Compound	Symmetry	Case	experimental value	Theory	Remark	Result
Pb3In2Se3Cl2	R3m, No. 160	-	-	r2SCAN with spin-orbit coupling	-	r2SCAN-calculated Rashba SOC parameter α of the VB edge 1.06 eV Å; valley splitting at the valence band maximum (r2SCAN) 0.000 meV
AgHg2Te2I	Imm2, No. 44	-	-	r2SCAN+rVV10	-	magnetic moment 0.00 Bohr magnetons per atom
K2SrP6	P6/mmm, No. 191	-	-	r2SCAN+rVV10	-	calculated Kane energy parameter of the lowest vertical band-to-band transition 0.01 eV
LiPt2	Fd-3m, No. 227	-	-	DFT-r2SCAN	-	E_form -0.47 eV per atom
LuCuSeS	P3m1, No. 156	-	-	DFT-r2SCAN	-	smallest principal value of the conduction-band effective mass tensor 0.519 m₀; effective electron mass mn* in the direction of largest mass 1.711 m₀; electron effective mass for density of states calculations 1.949 m₀; interband spacing to the next-higher band at the electron band edge 2.12 eV; smallest principal effective mass of holes 0.398 m₀; maximum eigenvalue of the hole effective-mass tensor 1.095 m₀
La2Zn	Pnma	-	-	DFT-r2SCAN	-	V/N 29.5 Å^3/atom
Te6O11Cl2	P21	-	-	r2SCAN+D4	-	E_form -1.05 eV per atom
BiTiSbO6	P-31c, No. 163	-	-	r2SCAN, of the electrons alone, at long wavelengths	-	refractive index (RI) 2.328; birefringence δ 0.070
TlReO4	P-4, No. 81	-	-	DFT-r2SCAN	without LO-TO splitting	highest phonon wavenumber at q = 0 (without LO–TO splitting) 988 cm⁻¹
geikielite (MgTiO3)	-	-	-	DFT-HSE06	-	magnetic moment 0.00 Bohr magnetons per atom
rock-salt NdN	-	temperature: 600, doping: 20	-	a constant relaxation time in r2SCAN with spin-orbit coupling	-	Seebeck coefficient at 600 K and an electron concentration of 10²⁰ cm⁻³ in the constant relaxation time approximation -112 μV K⁻¹; CRTA Seebeck coefficient α at a p-type carrier density of 10²⁰ cm⁻³ and 600 K 233 μV K⁻¹
marcasite-type CoTe2	-	-	volume 21.60 Å³/atom (diffraction)	DFT-r2SCAN	-	V/N 22.4 Å^3/atom